compound; symmetry; functional; result; observed
Sr2TiMoO6; Fm-3m; DFT (r2SCAN); formation energy per atom -3.04 eV per atom; -
TaMgN2; #141; DFT (r2SCAN); "polarization contrast in reflectance at 633 nm 53 points; imaginary part of the interband dielectric function averaged over 800–2500 nm 2.9; average C_abs/V of a small sphere in water (λ = 700–1350 nm) 3.4 μm² per μm³; average C_abs/V of a small sphere in water (λ = 400–700 nm) 31.0 μm² per μm³"; -
Sn6GeAs7; #148; DFT (r2SCAN); magnetic moment per atom 0.00 Bohr magnetons per atom; -
BeLiP; #186; r²SCAN+rVV10; cell volume per atom 11.9 A^3/atom; BeLiP (P4/nmm): volume 13.15 Å³/atom (diffraction)
Sn3PbAg3Cu3Si6P12; #160; DFT (r2SCAN); computed minimum direct band gap 0.61 eV; -
AlIn3S6; #141; DFT (r2SCAN); magnetic moment per atom 0.00 Bohr magnetons per atom; -
Cu3CaO4; #223; r²SCAN+U; magnetic moment per atom 0.00 Bohr magnetons per atom; -
phospham (PN2H); #24; hybrid DFT (HSE06); formation energy per atom -0.43 eV per atom; -